| Compound | Symmetry | System | measured | Functional | V/N [Å³ per atom] |
|---|---|---|---|---|---|
| CaPbSn2O6 | P4/mmm | - | - | GGA-PBE | 13.7 |
| PtSi2Ti | Pmmm, No. 47 | - | - | GGA-PBEsol | 14.0 |
| Sc4GaN5 | R-3m | - | - | GGA-PBEsol | 10.8 |
| ordered Hg0.5Zn0.5S | P2, No. 3 | uniaxial strain ∥ [001]: +1.2% | - | GGA-PBEsol | 19.9 |
| Li3O8TiV3 | P2_1/c, No. 14 | - | - | PBE+U | 10.2 |
| LiNbO3 (lithium niobate) | C2/m, No. 12 | uniaxial strain ∥ [100]: -1.6% | unstrained LiNbO3 (R3c): volume 10.61 Å³/atom (293 K, diffraction) | GGA-PBEsol | 11.8 |
| Hf2Zr2TiS10 | R-3m | - | - | GGA-PBEsol | 17.9 |
| Cd3Hg2Te7Zn2 | R3m, No. 160 | (0001) biaxial strain, ε = +2.25% | - | Stillinger-Weber (force field) | 33.0 |
| B2 IrZr | - | - | volume 18.26 Å³/atom (diffraction) | MACE-MPA-0 (machine-learned potential) | 18.3 |
| PtSSe | C2/m, No. 12 | - | - | optB88-vdW | 20.6 |
| elpasolite CLYC | - | - | volume 28.82 Å³/atom (diffraction) | optB88-vdW | 28.5 |
| PdAuAg6In4 | Cm | - | - | PET-OMat-S (machine-learned potential) | 19.1 |
| hcp Al | P63/mmc | - | Al (Fm-3m): volume 16.60 Å³/atom (diffraction) | PET-OMAD-S (machine-learned potential) | 16.3 |
| ordered Sn0.25Si0.75O2 | Cmmm, No. 65 | (001) biaxial strain, ε = +2% | - | rigid-ion Morse (force field) | 9.4 |
| Ti3C2Ge | P63/mmc | at 4.5 GPa | - | r²SCAN | 12.0 |
| ordered Hg0.5Zn0.5Se | R3m, No. 160 | - | - | PBE+D3(BJ)+U | 25.7 |
| NbO6RuSr2 | P4/mmm, No. 123 | uniaxial strain ∥ [110]: -1% | - | GGA-PBE | 12.9 |
| Al2GeO5 | Pnma, No. 62 | - | - | MACE-MPA-0+D3(BJ) (machine-learned potential) | 11.2 |
| pyrite-type palladium diantimonide | - | - | volume 22.51 Å³/atom (diffraction) | GGA-PBEsol | 22.5 |
| C2Co3Mg2Ni3 | P-4m2, No. 115 | - | - | PET-OMat-S (machine-learned potential) | 10.9 |
| MgB2Br8 | P-3m1 | - | - | PBE+D3(BJ) | 30.2 |
| Ag2GeMgTe4 | I-4, No. 82 | (001) biaxial strain, ε = -0.8% | - | GGA-PBEsol | 30.7 |
| MgO3Pb2 | P4mm, No. 99 | - | - | DFT-LDA | 17.1 |
| HfO8SiZr2 | Pm, No. 6 | - | - | vdW-DF2 | 12.3 |
| Sn (tin) | P6_3/mmc, No. 194 | - | Sn (I41/amd): volume 27.06 Å³/atom (298 K, diffraction) | GGA-PBEsol | 34.9 |
| cubic lanthanum aluminate | - | - | volume 11.11 Å³/atom (diffraction) | CHGNet 0.3.0 (machine-learned potential) | 11.1 |
| SnGe3 | P-3m1 | +0.8% biaxial strain in the (0001) plane | - | GFN1-xTB (tight binding) | 26.6 |
| CrB-type IrTh | - | - | - | PET-OMat-S (machine-learned potential) | 23.7 |
| Pt3Si4Ti | Pm, No. 6 | (001) biaxial strain, ε = -2.25% | - | GGA-PBEsol | 14.7 |
| ordered Mg0.25Hg0.75 | Pm-3m, No. 221 | - | - | r²SCAN | 22.5 |
| half-Heusler IrMnSb | F-43m | +0.75% biaxial strain in the (111) plane | - | GGA-PBE | 19.6 |
| AlBN2 | P3m1 | at 4 GPa | - | GGA-PBEsol | 8.1 |